DFT results

r²SCAN+rVV10 run on β-InCl in Cmcm finished: volume per atom = 31 Å³ per atom; vs measured: InCl (P213): volume 29.56 Å³/atom (diffraction)
r²SCAN+rVV10 run on Co2Mn3S4Br2 in No. 115 finished: magnetization M = 0.0 Bohr magnetons per atom
r²SCAN+U+rVV10 run on Mn2ThSi4O12 in P4/nbm finished: magnetization M = 0.0 Bohr magnetons per atom
r²SCAN run on EuRe2Os2B4 in No. 81 finished: magnetization M = 0.8 Bohr magnetons per atom